DFT results

[PBE] ordered Sc0.5Ga0.5N in R-3m, +0.75% axial strain in the [0001] direction: volume per atom = 11 Å3/atom
[GW (G0W0 from PBE)] BaSrF4 in R-3m: calculated min. direct gap = 9.884 eV
[LDA] SnS, sheet, -0.75% biaxial strain in its plane: hole effective mass (harmonic mean over directions) = 0.150 mₑ
[PET-OMat-S (machine-learned potential)] Nb4ZrC2N3 in P-6m2: volume per atom = 12 Å3/atom
[PBE] Al7P2As5 in R3m, ε_biax = +0.5% in the (0001) plane: hole effective mass (harmonic mean over directions) = 0.266 mₑ
[HSEsol] WVN2 in P4/mmm (remark: doubtful): magnetization M = 0.2 μB per atom
[PBE+D3(BJ)] ordered InSe0.5S0.5 in P-3m1: lattice parameter a = 3.956 Å, lattice constant c = 16.46 Å, density = 5.072 g/cm³, nearest-neighbor distance averaged over all atoms = 2.598 Å, shortest Se–neighbor distance in the first coordination shell = 2.644 Å, maximum first-shell Se–neighbour separation r_max = 2.644 Å
[r²SCAN+rVV10] SrSn3O4 in Cm: E_form = -1.7 eV per atom
[PBEsol] AsAl2BN4 in Cm, pressure: 2 GPa: lattice parameter a = 10.87 Å, unit cell dimension b = 2.833 Å, lattice constant c = 4.875 Å, density = 4.346 g/cm³, nearest-neighbor distance averaged over all atoms = 1.758 Å, shortest Al–neighbor distance in the first coordination shell = 1.848 Å
[PBE] MnS in P63/mmc: magnetization M = 0.0 μB per atom
[GW (G0W0 from PBE)] InAlO3 in Cc: calculated VBM–CBM gap = 4.1 eV
[PBE] InGaZnO4 in R3m, +3% strain along the [0001] axis, no transverse cell relaxation: conduction-band effective mass = 0.18 mₑ; vs lab value: unstrained InGaZnO4 (amorphous): electron mass 0.34 m_e
[CHGNet 0.3.0 (machine-learned potential)] Na2TaNbO6 in R3, ε_biax = +1% in the (0001) plane: volume per atom = 13 Å3/atom
[PET-OMat-S (machine-learned potential)] Ge5SiN8 in R-3m, -2.4% biaxial strain in the (0001) plane: E(ε) − E(0) = 22.55 meV per atom, ⟨σ∥⟩ (tension positive) = -15.99 GPa
[PBEsol] B2 MnNi in Pm-3m: density = 7.991 g/cm³, nearest-neighbor distance averaged over all atoms = 2.485 Å, lattice parameter a = 2.869 Å, ⟨dNN⟩ (Mn site, 8-fold coordination) = 2.485 Å; vs lab value: a = 2.98 Å (diffraction)
[SevenNet-l3i5 (machine-learned potential)] MgCa2TeO6 in Fm-3m: E_form = -2.2 eV per atom